Computed values

1. CaB2C2 (No. 140): HSE06 average volume per atom 10.6 Å^3/atom
2. cubic NbAgO3: r2SCAN average volume per atom 12.4 Å^3/atom [expt.: NbAgO3 (Pbcm): volume 12.15 Å³/atom (292 K, diffraction)]
3. GaHfRu2 (No. 225): r2SCAN average volume per atom 15.2 Å^3/atom
4. TlSe (No. 225): PBEsol average volume per atom 26.2 Å^3/atom [expt.: TlSe (I4/mcm): volume 28.02 Å³/atom (diffraction)]
5. Ag2BaO2 (No. 164): r2SCAN+rVV10 average volume per atom 16.9 Å^3/atom
6. BiRhY (No. 216): r2SCAN average volume per atom 24.3 Å^3/atom
7. Ba2HfTe2Se2 (Pnma): r2SCAN+rVV10 average volume per atom 35.7 Å^3/atom
8. WAl2N4 (No. 227): r2SCAN average volume per atom 10.1 Å^3/atom
9. ZrNbN2 (R-3m): r2SCAN average volume per atom 11.3 Å^3/atom
10. Sc3IF8 (No. 38): r2SCAN average volume per atom 19.6 Å^3/atom
11. ZnLa2Sb4 (No. 115): r2SCAN+rVV10 average volume per atom 28.4 Å^3/atom
12. ScIBr (No. 12), no spin: r2SCAN+rVV10 average volume per atom 29.7 Å^3/atom
13. Hf2LiCsS5 (No. 8): r2SCAN+rVV10 average volume per atom 27.6 Å^3/atom
14. ZrSc2O5 (No. 2): LDA average volume per atom 11.2 Å^3/atom
15. K2GeI4 (No. 32): PBE average volume per atom 44.6 Å^3/atom
16. HfGeAs (No. 129): PBEsol average volume per atom 18.0 Å^3/atom
17. BaNaN (No. 129): rev-vdW-DF2 average volume per atom 19.1 Å^3/atom
18. AgSbSe2 (No. 227): r2SCAN+rVV10 average volume per atom 23.5 Å^3/atom
19. cubic CdO2 (No. 205): r2SCAN average volume per atom 12.5 Å^3/atom
20. OsBa2C2 (No. 164): PBE average volume per atom 24.0 Å^3/atom
21. LiMg3SiAs (Pmm2): HSE06 average volume per atom 20.6 Å^3/atom
22. HfMnCu2S4 (No. 6): r2SCAN+rVV10 average volume per atom 17.7 Å^3/atom
23. ScCa2LiO4 (No. 139): r2SCAN average volume per atom 12.2 Å^3/atom
24. W2NbHSe6 (No. 8): optB86b-vdW average volume per atom 19.2 Å^3/atom